First-principles data

formula, symmetry, case, experimental value, method, remark, result
Ag1 Cr4 Mn1 Se8, "F-43m, no. 216", "biaxial ε∥ = -2.4%, (001) plane", -, HSE06 hybrid DFT, -, maximum site-projected spin moment 4.349 μ_B
Al3 Cr1 Hg2 O8, "R-3m, no. 166", -, -, M06-SX, -, maximum site-projected spin moment 3.026 μ_B
manganese gallium selenide (MnGa2Se4), "I-4, no. 82", "+1% uniaxial deformation along [001], cell otherwise fixed", "unstrained MnGa2Se4 (I-4): ordered moment 4.8 μB (for Mn, neutron powder diffraction at 4.2 and 3 K)", r2SCAN meta-GGA, -, maximum site-projected spin moment 4.387 μ_B; median optical transition energy 5.399 eV; energy difference ΔE with respect to the unstrained lattice 0.459 meV/atom; uniaxial stress (tension positive) 0.579 GPa
Mn2 Pt1 Ti1, "P4/mmm, no. 123", parallel (FM) spin order, -, vdW-DF-cx, -, maximum site-projected spin moment 2.036 μ_B
double perovskite strontium nickel tungstate, "I4/m, no. 87", +1% [001] uniaxial strain, "Sr2NiWO6 (I4/m): ordered moment 1.9 μB (for Ni, give or take 0.2, at 1.5 K, by neutron diffraction, on a powder)", mBJ, -, maximum site-projected spin moment 1.802 μ_B
TiRhCoGe, R3m, "+1.6% biaxial strain in the (0001) plane, other dimensions held", -, HSE06 hybrid DFT, -, maximum site-projected spin moment 1.793 μ_B
iron(III) iodide (FeI3), "R-3, no. 148", -, -, TASK, -, maximum site-projected spin moment 3.926 μ_B
Bi2 K1 O6 Ru1, "R3, no. 146", -, -, GAM, -, maximum site-projected spin moment 1.992 μ_B
Bi3 Cr1 S2 Se6, "C2/m, no. 12", constrained to the CrSb3Se6S2 lattice, -, HSE06 hybrid DFT, -, maximum site-projected spin moment 2.973 μ_B
Hf1 Te6 Ti1 V1, "P3m1, no. 156", "biaxial ε∥ = +0.8%, (0001) plane", -, HSE06+D3(BJ), -, maximum site-projected spin moment 1.924 μ_B
Mo1 Pt2 Te8 V1, "P2, no. 3", -, -, HSE06 hybrid DFT, doubtful, maximum site-projected spin moment 1.942 μ_B
La2 Mn2 O5, "Pbam, no. 55", strained +4.5% in shear between [001] and [010], -, HSE06 hybrid DFT, -, maximum site-projected spin moment 3.986 μ_B
Al1 La3 Mn1 S7, "P63, no. 173", FM, -, PBEsol+SOC, -, maximum site-projected spin moment 4.189 μ_B; magnitude of the largest atomic orbital magnetic moment 0.006 μ_B
O6 Ru1 Ta1 Ti1, "P42nm, no. 102", -, -, HSE06 hybrid DFT, -, maximum site-projected spin moment 0.856 μ_B
Al1 O3 V1, "C2/m, no. 12", parallel (FM) spin order, -, HSE06 hybrid DFT, -, maximum site-projected spin moment 1.855 μ_B
Co1 F6 Ge2, "P-1, no. 2", constrained to the CrGe2F6 lattice, -, rev-vdW-DF2, -, maximum site-projected spin moment 2.681 μ_B
AlB2-type manganese diboride, -, strained +1.12% in shear between [1-100] and [0001], "unstrained MnB2 (P6/mmm): ordered moment 2.6 μB (for Mn, 77 K)", r2SCAN meta-GGA, doubtful: the result may have an error that comes from the set-up or the analysis, maximum site-projected spin moment 2.989 μ_B
Cd4Mn6TeS3Se6, Pm, on the lattice of Cd4Zn6TeS3Se6, -, HSE06 hybrid DFT, -, maximum site-projected spin moment 4.500 μ_B
Ag1 Cr4 Hg1 Se8, "F-43m, no. 216", tetrahedral spin order, -, HISS, -, maximum site-projected spin moment 2.925 μ_B; E − E(FM start) 73.52 meV per Cr atom
MgV2O5, Cmcm, at 9 GPa, -, DFT (PBEsol), doubtful: the result may have an error that comes from the set-up or the analysis, maximum site-projected spin moment 0.663 μ_B
pyrochlore Y2Mo2O7, -, external pressure of 15 GPa, -, HSE06 hybrid DFT, -, maximum site-projected spin moment 1.779 μ_B
Mn1 O6 S1 Sr1, "P312, no. 149", -, -, DD-RSH-CAM, -, maximum site-projected spin moment 3.263 μ_B
HfZrTiVS8, P2/m, -, -, HSE06 hybrid DFT, -, maximum site-projected spin moment 1.112 μ_B
C2 Cu1 F6 O6 S2, "P-1, no. 2", -0.5% [010] uniaxial strain, -, rev-vdW-DF2, -, maximum site-projected spin moment 0.659 μ_B; energy difference ΔE with respect to the unstrained lattice 0.132 meV/atom; uniaxial stress (tension positive) -0.147 GPa
ReTe2, P-6m2, on the lattice of WTe2, -, HSEsol, doubtful, maximum site-projected spin moment 1.126 μ_B
manganese selenide (MnSe), "P-3m1, no. 164", "biaxial ε∥ = +1%, (0001) plane", -, LDA+U, -, maximum site-projected spin moment 4.336 μ_B
Mg1 Ni2 O4, "I41/a, no. 88", FM, -, LDA+U, -, maximum site-projected spin moment 1.024 μ_B
K1 O2 Sm1, "R-3m, no. 166", +1.5% [11-20] uniaxial strain, -, HSE06 hybrid DFT, -, maximum site-projected spin moment 4.914 μ_B
Cu2 O10 P2 U1, "C2/m, no. 12", -, -, BEEF-vdW, -, maximum site-projected spin moment 0.617 μ_B
double perovskite La2FeCoO6, "R-3, no. 148", -, -, r2SCAN meta-GGA, -, maximum site-projected spin moment 3.934 μ_B; median optical transition energy 4.291 eV
Bi1 Li1 Mn1 O1, "Pmma, no. 51", -, -, r2SCAN meta-GGA, -, maximum site-projected spin moment 3.449 μ_B
F2 Mn1 S6, "C2/m, no. 12", "biaxial ε∥ = -1.2%, (010) plane", -, HSE06 hybrid DFT, -, maximum site-projected spin moment 4.248 μ_B